With DFT (LDA), we obtain for gamma′-Fe4C (without spin polarization) (remark: doubtful: it includes the strain energy of another functional's geometry) an E − EFM (reference started ferromagnetic) of 88.21 meV per Fe atom.
Calculations on Na2ZnHfO4 (C2/m) with DFT (r2SCAN) (remark: without LO-TO splitting) yield a top zone-centre optical mode of 619 cm⁻¹.
Calculations on CuAu-ordered InGaSb2 with r2SCAN+rVV10+SOC (remark: without LO-TO splitting) yield a top zone-centre optical mode of 205 cm⁻¹.
Calculations on pyrite-type magnesium ditelluride with DFT-PBE yield a min. optical phonon freq. at Γ (imag. as negative) of 55.30 cm⁻¹.
With AM05, we obtain for Heusler LiPd2Ge (Fm-3m) a density of states within about 0.2 eV of the Fermi energy of 0.444 states/eV per atom, a mean Fermi velocity ⟨vF⟩ of 7.184 10⁵ m/s, a Voigt–Reuss–Hill shear modulus of 32.22 GPa, a Young's modulus (Voigt–Reuss–Hill average) of 89.84 GPa, a C11 of 150.5 GPa and a C12 of 137.0 GPa.
Calculations on zinc-blende hafnium carbide (F-43m) with DFT (LDA) yield a Poisson's ratio (Voigt–Reuss–Hill average) of 0.437. Experiment gives HfC (NaCl type, Fm-3m) a Poisson's ratio of 0.166 (298 K, sample density 11.94 g/cm3, not fully dense).
With DFT-PBEsol, we obtain for N8 Nb7 Ta1 (P2/m) an enthalpy of formation of -1.20 eV/atom.
With DFT-PBEsol, we obtain for As2 Ga1 P1 Sc2 (P-6m2) a volume of 24.6 Å³/atom.
Calculations on As1 In4 P2 Sb1 (R3m) with DFT (LDA) yield a volume of 27.7 Å³/atom.
With DFT-PBE, we obtain for NiAs-type chromium monotelluride a total magnetic moment per atom of 1.92 μ_B/atom. As measured, it has a saturation moment per atom of 1.15 μB (NiAs-type hexagonal, 2 K, vibrating sample magnetometry).
With SevenNet-l3i5 (machine-learned potential), we obtain for C (Fd-3m) a volume of 5.7 Å³/atom. As measured, it has a volume of 5.67 Å³/atom (293 K, diffraction).
Calculations on Ge3 Si1 (Cm) with DFT-PBEsol yield a ⟨dNN⟩ (Si site, 4-fold coordination) of 2.398 Å.
With SevenNet-l3i5+D3(BJ) (machine-learned potential), we obtain for AlB2N3 (P63/mmc) (at 3 GPa) a volume of 10.0 Å³/atom.
Calculations on 14H-silicon carbide (under biaxial strain of -3% in the (10-10) plane) with HSE06@PBE yield a calculated lowest direct band-gap energy E_dir of 3.857 eV. In experiments on unstrained SiC (3C, F-43m), the smallest direct gap is 6.0 eV (298 K).
Calculations on Al2 B2 Ga1 N5 (R3m) (with the lattice vectors of InAl2B2N5) with DFT (LDA) yield a conduction-band effective mass of 0.41 m_0.
Calculations on HCoSe2 (Cmcm) (at 10 GPa) with PET-OMat-S (machine-learned potential) yield a volume of 15.1 Å³/atom.
With DFT-PBE, we obtain for a sheet of GeI2 a hole effective mass (harmonic mean over directions) of 0.894 m_0.
Calculations on K2 Ni1 O2 (I4/mmm) with SevenNet-l3i5 (machine-learned potential) yield a min. optical phonon freq. at Γ (imag. as negative) of 100.2 cm⁻¹.
With DFT (LDA), we obtain for TiPt7Si5Ge3 (Pm) (+1.5% uniaxial strain along [100]) a calculated E_gap of 0.00 eV.
With GW (G₀W₀@PBE), we obtain for silver bifluoride (R-3m) (8 GPa) a calculated E_gap of 3.41 eV.
With DFT-PBE, we obtain for Al1 N6 Sc5 (C2/m) (+1% uniaxial strain parallel to [100]) a d_max from N to its first coordination shell of 2.282 Å and an average lateral strain of -0.181 %.
With DFT-PBEsol, we obtain for tin dioxide (P42/mnm) (with the lattice vectors of TiO2) a min. optical phonon freq. at Γ (imag. as negative) of -176.5 cm⁻¹, an average high-frequency dielectric constant of 3.823, a n∞ (orientational average) of 1.955 and a birefringence (ne − no) of 0.048. In the lab, unstrained SnO2 (cassiterite (rutile), P42/mnm) shows a size of the birefringence of 0.097 (at 589 nm). In the lab, unstrained SnO2 (rutile, P42/mnm) shows an electronic permittivity of 3.92 (low temperature). In the lab, unstrained SnO2 (tetragonal, P42/mnm) shows a refractive index of 1.997 (293 K).
Calculations on In2 S1 Se1 (P63mc) with HSE06@PBE yield a calculated lowest direct band-gap energy E_dir of 1.222 eV.
With DFT (LDA), we obtain for Ga1 In1 N2 (P-4m2) (+3% uniaxial strain parallel to [001]) a min. optical phonon freq. at Γ (imag. as negative) of 144.0 cm⁻¹.
Calculations on Ba1 In6 Zr1 (P4/mmm) (+2% uniaxial strain parallel to [001]) with revPBE yield a volume of 28.1 Å³/atom.
With r2SCAN+rVV10, we obtain for antifluorite magnesium germanide (0.5 GPa) a hole effective mass (harmonic mean over directions) of 0.204 m_0. As measured, Mg2Ge (CaF2 type, Fm-3m) at ambient pressure has a hole mass of 0.31 m_e (single value for the two degenerate upper valence bands).
Calculations on Ag3 Al1 Ga2 S3 Se3 (Cm) with hybrid DFT (HSE06) yield a calculated E_gap of 0.00 eV.
With PET-MAD-S 1.6+D3(BJ) (machine-learned potential), we obtain for tetragonal LaOBiS2 (-0.75% uniaxial strain parallel to [110]) (remark: without LO-TO splitting) a top zone-centre optical mode of 500 cm⁻¹.
With vdW-DF-cx, we obtain for Nb1 O6 Sr2 Zr1 (P4/mmm) a density of states within about 0.2 eV of the Fermi energy of 0.212 states/eV per atom.
Calculations on rutile TiO2 (P42/mnm) with DFT-PBEsol (remark: doubtful) yield a static εr of 442.2. Measurements on TiO2 (P42/mnm) find a static permittivity of 173 (rutile, single crystal, along the principal crystal axis).
With DFT (LDA), we obtain for SiSn (R-3m) a density of states within about 0.2 eV of the Fermi energy of 0.233 states/eV per atom.
With DFT-PBE, we obtain for strontium titanate (Amm2) (under biaxial strain of +1% in the (010) plane) (remark: without LO-TO splitting) a top zone-centre optical mode of 549 cm⁻¹. When unstrained SrTiO3 (cubic perovskite, Pm-3m) is measured, the highest zone-centre phonon is 546 cm⁻¹ (earlier experimental reports).